Simulation summary

compound; space group; system; method; remark; result; experimental value
Al2ScLaO6; Imm2, no. 44; biaxial ε∥ = +0.8%, (001) plane; MACE-MPA-0 (machine-learned potential); -; mean atomic volume 10.7 Å³/atom; -
Ge2ZrSnO6; Pm, no. 6; -; HSE06; -; "mass density 5.358 g/cm3; mean distance to the closest neighbouring atom 1.975 Å; lattice parameter a 4.127 Å; lattice constant b 5.743 Å; lattice parameter c 5.903 Å; β angle of the conventional unit cell 92.08 °"; -
Li2BaSiO4 (lithium barium orthosilicate); I-42m, no. 121; +2% biaxial strain in (100), no Poisson relaxation; r2SCAN; -; electron band mass 0.52 m_e; -
Ir2SrSi2; I4/mmm, no. 139; [100] axis strained uniaxially by +3%; r2SCAN; -; "density of states within about 0.2 eV of the Fermi energy 0.245 states/eV per atom; strain energy per atom 11.88 meV per atom; uniaxial tensile stress (negative in compression) 7.048 GPa"; -
Zn4FeSc2Ge2; I4/mmm, no. 139; -; r2SCAN; -; "elastic stiffness constant C13 70.51 GPa; elastic stiffness constant C33 138.1 GPa; elastic stiffness constant C44 58.47 GPa; largest atomic spin magnetic moment 2.559 μ_B; νH 0.266; longitudinal sound speed in the polycrystalline material 5.164 km s⁻¹"; -
Fe7Co2; P-3m1; +1.5% biaxial strain in the (0001) plane; optPBE-vdW; -; "density of states within about 0.2 eV of the Fermi energy 0.530 states/eV per atom; spin polarization near the Fermi level -13.53 %; largest atomic spin magnetic moment 2.619 μ_B; strain energy per atom 5.689 meV per atom; average in-plane stress (tensile positive) 5.380 GPa"; -
ordered Co3Al2.5Ga1.5; Pm, no. 6; Pm-ordered, unlike-pair fraction 50%; r2SCAN; -; ΔEf -0.33 eV per atom; -
La4PTe3; I4/mmm, no. 139; -; PET-OMat-S (machine-learned potential); -; bulk modulus 55 GPa; -
Ti4RuCu3; Pmm2; -; PBEsol; -; ΔEf -0.16 eV per atom; -
Sn2PbMgTe4; Imma, no. 74; Imma-ordered, unlike-pair fraction 62%; PBEsol; -; relative energy vs. P2/m ordering 1.556 meV per atom; -
Pt2MoSe5Te; Cm, no. 8; [010] axis strained uniaxially by +0.75%; rev-vdW-DF2; -; mean atomic volume 23.0 Å³/atom; -
InGaNAs; Cm; -; PET-OMat-S (machine-learned potential); -; ΔEf -0.04 eV per atom; -
Ir4ScMg; F-43m, no. 216; [111] axis strained uniaxially by -1%; r2SCAN; -; "density of states within about 0.2 eV of the Fermi energy 0.844 states/eV per atom; strain energy per atom 1.517 meV per atom; uniaxial tensile stress (negative in compression) -2.987 GPa"; -
ordered NaBr0.5I0.5; P4/mmm, no. 123; -; PBEsol+D3; -; theoretical Eg^dir 4.052 eV; -
Ca3HfCrO7; I4mm; -; MACE-MPA-0 (machine-learned potential); -; mean atomic volume 13.1 Å³/atom; -
ordered Cs0.4Na0.2Li0.4Br; P1, no. 1; Cm ordering; PBEsol; -; relative energy vs. C2/m ordering 42.66 meV per atom; -
Cu4Ag3Pt; Pmm2, no. 25; biaxial ε∥ = +1.5%, (100) plane; r2SCAN; -; "density of states within about 0.2 eV of the Fermi energy 0.230 states/eV per atom; strain energy per atom 2.173 meV per atom; average in-plane stress (tensile positive) 1.641 GPa"; -
In6MoO12; R-3; -; LDA; -; theoretical Eg^dir 2.141 eV; -
Zr4RuAlC2; P-6m2; -; SCAN; -; density of states within about 0.2 eV of the Fermi energy 0.606 states/eV per atom; -
Ag2AuPt; R-3m, no. 166; [0001] axis strained uniaxially by +2.4%; PET-MAD-S 1.6 (machine-learned potential); -; mean atomic volume 17.0 Å³/atom; -
Al4Cu2Ir; Cmmm, no. 65; -; PET-OMAD-S (machine-learned potential); without LO-TO splitting; highest-frequency Γ mode without LO–TO splitting 390 cm⁻¹; -
GaIn4Au3Ba2; P-4m2, no. 115; biaxial ε∥ = -1.5%, (100) plane; PBEsol; doubtful; strain energy per atom 4.000 meV per atom; -
ZnLaGe; P63/mmc, no. 194; -; SevenNet-l3i5 (machine-learned potential); -; mean atomic volume 23.4 Å³/atom; -
AlAg; Cmmm, no. 65; -; r2SCAN; -; mean atomic volume 19.2 Å³/atom; AlAg (R-3m): volume 17.18 Å³/atom (diffraction)
Nb4Mo; R-3m; -; PBEsol; -; bulk modulus 200 GPa; -
RuLaBa2O6; R-3, no. 148; [1-100] axis strained uniaxially by -1.6%; TASK; -; largest atomic spin magnetic moment 2.176 μ_B; unstrained RuLaBa2O6 (P-1): ordered moment 1.96 μB (powder, for Ru, neutron diffraction)
PbZrO3 (PZO); R-3, no. 148; -; r2SCAN; -; electron band mass 1.01 m_e; -
SrCaNb2O6; Pmn21; -; r2SCAN; -; theoretical bandgap energy 0.00 eV; -
VSTe; I212121, no. 24; -; r2SCAN; -; ΔEf -0.47 eV per atom; -
AlW2VC2; P63/mmc, no. 194; -; PET-OMat-S (machine-learned potential); -; bulk modulus 242 GPa; -
MoTiCN; P4/mmm, no. 123; constrained to the TiZrCN lattice; PBEsol; -; "density of states within about 0.2 eV of the Fermi energy 0.601 states/eV per atom; mean Fermi velocity ⟨vF⟩ 5.401 10⁵ m/s"; -
bcc Si; Im-3m; -; HSE06; -; theoretical bandgap energy 0.00 eV; Si (adamantine, Fd-3m): band gap 1.12 eV (300 K)